When rhombohedral Mg₃ZnSTe₃ (No. 160) is calculated with r2SCAN, the calculated smallest direct gap is 1.976 eV. When triclinic AsF₄ (No. 1) (at 6 gigapascals) is calculated with GW (G0W0@r²SCAN), the calculated smallest direct gap is 8.455 eV. We ran GW (G0W0@HSE06) on tetragonal BaSeO₄ (No. 141) and found that its calculated smallest direct gap is 7.547 eV. We ran PBEsol on tetragonal Mg₅SeTe₄ (No. 119) (using the Mg₅STe₄ cell parameters) and found that its calculated smallest direct gap is 2.277 eV. When ScTaO4 (I41md) (on the lattice of GaTaO4) is calculated with HSE06, the calculated smallest direct gap is 5.283 eV. We ran r2SCAN on rhombohedral BiFeO₃ (-3% isotropic strain within the (0001) plane) and found that its calculated smallest direct gap is 1.939 eV. When chalcopyrite AgAlS₂ (No. 122) (+1.2% isotropic strain within the (001) plane) is calculated with DD-PBE0, the calculated smallest direct gap is 3.231 eV. In the lab, unstrained AgAlS2 (I-42d) shows a band gap of 3.13 eV (single crystal, room-temperature gap). We ran HSE06 on monoclinic Na₂CaHfTe₄ (No. 10) and found that its calculated smallest direct gap is 0.898 eV. We ran HSE06 on cubic Ba₂TiSnO₆ (No. 225) and found that its calculated smallest direct gap is 4.537 eV. We ran DD-r²SCANH+SOC on rhombohedral Lu₂Se₃ (No. 167) and found that its calculated smallest direct gap is 3.386 eV. When Rb2PdO2 (Immm) is calculated with HSE06, the calculated smallest direct gap is 3.216 eV. We ran HISS+SOC on orthorhombic RbO₂Cl (No. 63) and found that its calculated smallest direct gap is 5.627 eV.